- L10 PtFe, biaxial ε_∥ = -1.6%, (001) plane: DFT (LDA) density of states within about 0.2 eV of the Fermi energy 0.694 states/eV per atom, avg. Fermi velocity v_F 4.723 10⁵ m/s, spin polarisation near the Fermi level -30.30 %, highest spin moment of any atom 2.812 Bohr magnetons; vs measured: PtFe (P4/mmm): ordered moment = 2.8 μB (for Fe, by neutron diffraction, on a bulk sample)
- orthorhombic Sn₂BiKO₆ [Amm2, No. 38]: DFT-PBE hole eff. mass (directional harmonic avg.) 1.614 m₀
- Co3Ag [P-6m2]: PET-OMat-S (machine-learned potential) (remark: without LO-TO splitting) highest Γ-point phonon frequency 279 cm⁻¹
- SnS, sheet: DFT-HSE06 IP 4.99 eV
- ZnGeSe3, sheet: PBEsol+D3(BJ) (remark: doubtful) work function 6.18 eV
- orthorhombic MoThB₄ [Cmmm, No. 65]: DFT-PBEsol bulk modulus B 235 GPa
- monoclinic Ga₂MgS₂Se₂ [C2, No. 5], biaxial ε_∥ = +0.75%, (001) plane: DFT-PBEsol average volume per atom 23.5 Å³ per atom
- cubic ScBiO₃ [Pm3̄m, No. 221]: DFT-PBEsol average volume per atom 13.0 Å³ per atom; vs measured: ScBiO3 (C2): volume = 13.73 Å³/atom (diffraction)
- orthorhombic Co₂MoB₄ [Immm, No. 71], biaxial ε_∥ = -3%, (010) plane: PET-MAD-S 1.6 (machine-learned potential) strain energy per atom 29.00 meV atom⁻¹, mean in-plane stress (negative in compression) -19.98 GPa
- CrGaS2Cl2, sheet: RPBE (remark: doubtful) electron affinity (EA) 6.10 eV
- TiSSe, sheet, +3% uniaxial strain in its plane, at right angles to a shortest lattice vector: DFT-r2SCAN density of states within about 0.2 eV of the Fermi energy 0.090 states/eV per atom, strain energy per atom 5.806 meV atom⁻¹, σ_2D (uniaxial, tensile positive) 2.054 N/m
- orthorhombic CaSrO₂ [Pnma, No. 62]: DFT-PBEsol density 4.284 g/cm^3, average nearest-neighbor distance 2.333 Å, cell length a 6.034 Å, unit cell dimension b 3.484 Å, unit-cell parameter c 11.78 Å, shortest Ca nearest-neighbor distance 2.249 Å
- monoclinic Rb₃CsSe₆ [Cm, No. 8], biaxial ε_∥ = -1.5%, (001) plane: MACE-MPA-0 (machine-learned potential) (remark: doubtful: it relaxed to a cell whose proportions differ from the given one's by over 8%) average volume per atom 37.0 Å³ per atom
- monoclinic Ni₂CoIrSi₈ [P2/m, No. 10]: DFT-PBEsol density of states within about 0.4 eV of the Fermi energy 0.229 states/eV per atom
- LiCo7O8 [R-3m]: AM05 (remark: doubtful: it includes the strain energy of another functional's geometry) ΔE_f -0.78 eV per atom
- rhombohedral In₄NPSb₂ [R3m, No. 160]: optB88-vdW density of states within about 0.2 eV of the Fermi energy 0.214 states/eV per atom